Computed values

| crystal | symmetry | method | formation energy per atom [eV atom⁻¹] | measured |
|---|---|---|---|---|
| orthorhombic Ba₂Hg₅In | #59 | r2SCAN | -0.49 | - |
| triclinic Cu₁₂Hg₅Sn₆BPSe₁₈S₅ | #1 | r2SCANh | -0.34 | - |
| monoclinic Zn₄Be₁₂PoSe₁₅ | #8 | r2SCANh | -0.86 | - |
| monoclinic La₂TiIrO₆ | #14 | r2SCAN | -2.88 | - |
| orthorhombic K₃LiMgNiAs₂S₂ | #17 | r2SCAN | -1.01 | - |
| triclinic AlGe | #2 | r2SCAN | 0.05 | - |
| Nb3Ni2Si | Cmcm | r2SCAN | -0.35 | - |
| hexagonal La₂Y₃Si₃C | #193 | r2SCAN | -0.63 | - |
| tetragonal HfVN₂ | #141 | r2SCAN | -1.65 | - |
| InS | Pnnm | r2SCAN | -0.70 | formation enthalpy = -140 kJ/mol (298 K, thermochemical tables) |
| monoclinic Lu₂Sc₃O₇ | #12 | r2SCAN | -3.72 | - |
| CsCa3O | P4/nmm | r2SCAN | -1.00 | - |
| cubic VPtAl | #216 | r2SCAN | -0.64 | - |
| tetragonal Ba₃HfO₅ | #123 | r2SCAN | -3.26 | - |
| CaPbTe2 | R-3m | r2SCAN+rVV10 | -1.18 | - |
| ZnGa5TiN7 | Cm | r2SCAN | -0.73 | - |
| monoclinic CsGaTe₂ | #15 | r2SCAN | -0.88 | - |
| tetragonal Ti₂Si₂SeS | #99 | r2SCAN | -0.99 | - |
| hexagonal CdHf₂Zr₂N₃ | #194 | r2SCAN | -1.48 | - |
| Ta2Bi2N | P-3m1 | r2SCAN | -0.31 | - |
| AuSbTeO6 | C2 | r2SCAN | -0.91 | - |
| orthorhombic BaLa₂O₄ | #63 | r2SCAN | -3.39 | - |
| rhombohedral Hf₁₂C₈Sb₈Te | #160 | r2SCAN | -0.75 | - |
| hexagonal TiVRe₁₀N₆ | #187 | r2SCAN | -0.43 | - |